DFT results

## ordered Pt2Ge0.2Si0.8 [C2/m]
BEEF-vdW results
density of electronic states g(E) within roughly 0.4 eV on either side of the Fermi level: 0.287 states/eV per atom

## UPAs(100) surface [P4/nmm], 9.5 Å film
r2SCAN results
remark: doubtful: it includes the strain energy of another functional's geometry
surface energy: 1.30 J m-2

## BaLa4(101) surface [I4/mmm], 11.0 Å film
PBEsol results
surface energy: 0.75 J m-2

## NbIr [Pnma]
r2SCAN results
density: 14.63 g/cm^3
average nearest-neighbor distance ⟨dNN⟩: 2.673 Å
a: 5.191 Å
length of lattice vector b: 4.487 Å
length of lattice vector c: 5.558 Å
average distance d_avg from Ir to the 11 nearest atoms: 2.801 Å
experimental value: NbIr (L1_0, P4/mmm): density 15.2 g/cm³

## beta-arsenic telluride [R-3m], Rh incorporated on the As sublattice, 1 in 14
HSE06+D3(BJ) results
calculated maximum gap around the Fermi energy: 0.259 eV
calculated ε(lowest unoccupied) − ε(highest occupied): 0.259 eV
experimental value: undoped As2Te3 (C2/m): band gap 0.43 eV

## HfOsAs(10-10) surface [P-62m], 5.6 Å film
r2SCAN results
density of electronic states g(E) within roughly 0.2 eV on either side of the Fermi level: 0.568 states/eV per atom

## Ru2NiAgAl6 [C2], Si incorporated on the Al sublattice (site 4 of 6), 1 in 18
BEEF-vdW results
density of electronic states g(E) within roughly 0.4 eV on either side of the Fermi level: 0.302 states/eV per atom

## Ca3Mg4 [P63/m]
MS0 results
density of electronic states g(E) within roughly 0.4 eV on either side of the Fermi level: 0.721 states/eV per atom

## InAl3PSb3 [Pmm2], neutral Sb vacancy (site 2 of 3), 32-atom cell
HSE06 results
remark: doubtful: the cell, or its vacuum, may be too small for this result
calculated maximum gap around the Fermi energy: 0.417 eV
calculated ε(lowest unoccupied) − ε(highest occupied): 0.417 eV

## HfCoPtIn [R3m], neutral In vacancy, 32-atom cell, from the pure elements
r2SCAN results
remark: doubtful: it includes the strain energy of another functional's geometry
energy of formation: 3.02 eV

## HfS2 [I41/amd], Sb substituting for S, 1 in 16
PBEsol results
remark: doubtful
substitutional energy: 2.99 eV

## Zr2TiSn [P4/mmm], neutral Ti antisite on the Sn site, 32-atom cell
HISS results
density of electronic states g(E) within roughly 0.4 eV on either side of the Fermi level: 0.807 states/eV per atom

## ScIr2Ga4(0001) surface [R-3m], 13.8 Å film
r2SCAN results
surface energy: 1.45 J m-2

## CaScCuS3 [Cmcm], Y incorporated on the Sc sublattice, 1 in 6
HSE06 results
substitutional energy: -0.49 eV

## Cs2SrZn2S4(010) surface [C2/m], 8.1 Å film
r²SCAN+D3(BJ)-ATM results
conduction band minimum below the vacuum level: 2.07 eV

## Ca4IrO6 [R-3c], Ag substituting for Ir, 1 in 4
r2SCAN results
remark: doubtful
calculated maximum gap around the Fermi energy: 2.579 eV

## ordered Cd0.75Hg0.25S0.75Se0.25 [R3m], Ga incorporated on the Hg sublattice, 1 in 4
MACE-MPA-0 (machine-learned potential) results
substitutional energy: -0.76 eV

## CaY2Pd(110) surface [P4/mmm], 7.5 Å film
PBEsol results
work function Φ: 2.98 eV

## ordered InGaSn0.5Ge0.5Te3 [Amm2]
HSE06 results
heat of formation: -0.22 eV per atom

## Au5Ag4In2 [Pbam]
SevenNet-l3i5 (machine-learned potential) results
bulk elastic modulus: 94 GPa

## WAlN2 [P3m1], neutral W antisite on the Al site (site 1 of 2), 32-atom cell
PBEsol results
density of electronic states g(E) within roughly 0.4 eV on either side of the Fermi level: 0.241 states/eV per atom

## Pb4SnS3Se2 [Imm2], (100) surface, 8.4 Å film
PBEsol results
surface energy: 0.30 J m-2

## Li2TiN2(11-20) surface [P-3m1], 7.6 Å film
HSE12s results
calculated band gap Eg: 2.21 eV

## MnCr2WO8 [Cmmm]
PBEsol results
remark: not the ground state
magnetic moment: 0.71 Bohr magnetons per atom

## ordered In0.375Ga0.125Al0.5P [Pm]
HSE06 results
calculated maximum gap around the Fermi energy: 2.092 eV
calculated ε(lowest unoccupied) − ε(highest occupied): 2.092 eV

## Ir3Co [R-3m], (11-20) surface, 5.4 Å film
PBEsol+DMFT results
largest lasting magnetic moment of any d shell in the paramagnetic regime: 1.268 Bohr magnetons
largest instantaneous d-electron local moment: 1.784 Bohr magnetons
quasiparticle mass renormalisation: 1.790

## Au5Ga2Ge2(100) surface [C2/m], 10.7 Å film
HSE06 results
remark: doubtful: it includes the strain energy of another functional's geometry
surface energy: 0.61 J m-2

## Y2RuAgC [P4/mmm], La incorporated on the Y sublattice, 1 in 12
PBEsol results
density of electronic states g(E) within roughly 0.4 eV on either side of the Fermi level: 0.461 states/eV per atom

## cubic inverse perovskite Ca3GeO, Cl incorporated on the O sublattice, 1 in 8
PBEsol results
remark: doubtful: two programs disagree under PBEsol
substitutional energy: 4.77 eV

## Zr3C(11-20) surface [R-3m], 6.5 Å film
PET-MAD-S 1.6 (machine-learned potential) results
surface energy: 2.19 J m-2

## LaPd2GaGe(100) surface [P4/nmm], 8.6 Å film
r²SCAN+rVV10 results
work function Φ: 4.01 eV

## L12 MnNi3 [Pm-3m], Co substituting for Ni, 1 in 24
HSE06 results
density of electronic states g(E) within roughly 0.4 eV on either side of the Fermi level: 0.312 states/eV per atom
spin polarisation in the vicinity of the Fermi level: -24.86 %
total spin magnetic moment of the cell: 47.17 Bohr magnetons
max. atomic spin moment ms: 3.835 Bohr magnetons